First-principles data

- KCu2NbSe4 [Ama2]: PBEsol0 computed smallest direct gap 3.025 eV
- cubic InP [F-43m]: WC computed smallest direct gap 0.327 eV; vs experimental value: band gap 1.34 eV (zincblende, 298 K, direct)
- PtSe2, two-dimensional (2D) nanosheet, +0.5% uniaxial strain in its plane, at right angles to a shortest lattice vector: LAK computed band gap 1.64 eV
- O3-NaCoO2 [R-3m]: DFT (PBEsol) (remark: without LO-TO splitting) highest zone-center phonon frequency 577 cm-1; vs experimental value: highest zone-centre phonon 586.4 cm⁻¹ (alpha, three-layer hexagonal cell, powder, 300 K, Raman)
- SiGe [Cm], +1.6% biaxial strain in the (010) plane: DFT (PBE) energy relative to the unstrained cell 5.943 meV/atom, mean in-plane stress, positive in tension 2.646 GPa
- TaTiN2 [Cm]: DFT (PBEsol) density of states within about 0.2 eV of the Fermi level 0.611 states/eV per atom
- SrInAl2As [P3m1]: MACE-MPA-0 (machine-learned potential) lowest optical phonon at the zone centre (negative if imaginary) 48.48 cm⁻¹
- RuCu [Pm-3m]: DFT (PBEsol) (remark: without LO-TO splitting) highest zone-center phonon frequency 265 cm-1
- NaLiTa2O6 [R3]: MACE-MPA-0 (machine-learned potential) shear modulus (Hill average) 70.70 GPa, Young's modulus (Hill average) 172.8 GPa, elastic constant C11 200.6 GPa, elastic constant C12 40.96 GPa, elastic constant C13 60.77 GPa, elastic constant C33 206.4 GPa
- Cr3Se4, two-dimensional (2D) nanosheet, +2% uniaxial strain along a shortest lattice vector: HSE06 hybrid DFT (remark: doubtful: the cells may be in different spin or electronic states, so their differences needn't come from the stated change) computed band gap 0.00 eV
- As2Se3 [R-3m]: PBE+D3(BJ) density 5.739 g/cm³, mean distance to the nearest neighbour 2.658 Å, lattice constant a 3.772 Å, lattice constant c 27.25 Å, mean distance from the As site to its 6 nearest neighbours 2.706 Å; vs experimental value: As2Se3 (amorphous): density 4.62 g/cm³ (bulk glass)
- Y3AlN4 [Pm]: SevenNet-l3i5 (machine-learned potential) volume 15.8 Å³/atom
- delafossite AgAlO2 [R-3m], -1.2% uniaxial strain along [0001]: GLLB-SC computed smallest direct gap 4.373 eV
- TiPb2O6 [C222]: DFT (PBEsol) (remark: without LO-TO splitting) highest zone-center phonon frequency 881 cm-1
- In2SeS [P-6m2]: DFT-LDA (remark: doubtful: the gap is so narrow that the bands may be inverted) mean electron effective mass 0.07 m_e
- La2ScAlO6 [Fm-3m]: DFT (PBEsol) volume 11.8 Å³/atom